Simulation summary

## S4 Ti1 V1, 2D form
GGA-PBE results
remark: doubtful
net magnetic moment μ: 0.06 μ_B/atom

## Cu2 Ge1 Mn1 S4 (space group Pmn2₁, No. 31), +4.5% shear strain between [001] and [100]
GGA-PBE results
net magnetic moment μ: 0.62 μ_B/atom

## O8 Ti3 W1 (space group C2/m, No. 12), -1% biaxial strain in the (001) plane
r2SCAN meta-GGA results
net magnetic moment μ: 0.16 μ_B/atom

## Bi1 Fe1 O6 Pb1 Ti1 (space group Imm2, No. 44), -1.5% biaxial strain in the (100) plane, other dimensions held
LAK results
net magnetic moment μ: 0.50 μ_B/atom

## Ga1 Mn3 N1 (space group Pm-3m, No. 221), +1.5% biaxial strain in the (001) plane
r2SCAN meta-GGA results
net magnetic moment μ: 1.75 μ_B/atom

## Co2 Fe2 Ni1 Pt1 (space group P4mm, No. 99), +3.6% biaxial strain in the (001) plane, other dimensions held
GGA-PBE results
net magnetic moment μ: 1.69 μ_B/atom

## SrCaRu2O6 (space group I-42m), -3% uniaxial strain along [110]
GGA-PBEsol results
net magnetic moment μ: 0.30 μ_B/atom

## Nd1 Si2 Zn2 (space group I4/mmm, No. 139)
DFT-LDA results
net magnetic moment μ: 0.71 μ_B/atom

## Al1 Tb3 (space group Pm-3m, No. 221), +2% uniaxial strain along [111], other dimensions held
GGA-PBE results
net magnetic moment μ: 4.47 μ_B/atom

## VSnS2Se2, sheet, +1.5% uniaxial strain in its plane, at right angles to a shortest lattice vector
AM05 results
net magnetic moment μ: 0.13 μ_B/atom

## Nb3 S4 Se4 V1 (space group P-3m1, No. 164), -2% biaxial strain in the (0001) plane
PBE+D3(BJ) results
net magnetic moment μ: 0.04 μ_B/atom

## Heusler MnCo₂Ga (space group Fm-3m, No. 225)
GGA-PBEsol results
net magnetic moment μ: 1.02 μ_B/atom
measured: saturation moment per atom 0.975 μB (L2_1 full Heusler, single crystal, 50 K, vibrating sample magnetometry)

## Ce1 Ga2 (space group P6/mmm, No. 191)
GGA-PBEsol results
net magnetic moment μ: 0.16 μ_B/atom
measured: saturation moment per atom 0.4667 μB

## Ni3 Pd1 (space group Fm-3m, No. 225), at 6 GPa
GGA-PBE results
net magnetic moment μ: 0.52 μ_B/atom
measured: Ni0.75Pd0.25 (alloy, Fm-3m) at ambient pressure: saturation moment per atom 0.59 μB

## Co3 Mg1 O4 (space group Pmm2, No. 25), at 10 GPa
GGA-PBEsol results
net magnetic moment μ: 0.65 μ_B/atom

## wurtzite NiO, on the lattice of ZnO
revPBE results
net magnetic moment μ: 0.99 μ_B/atom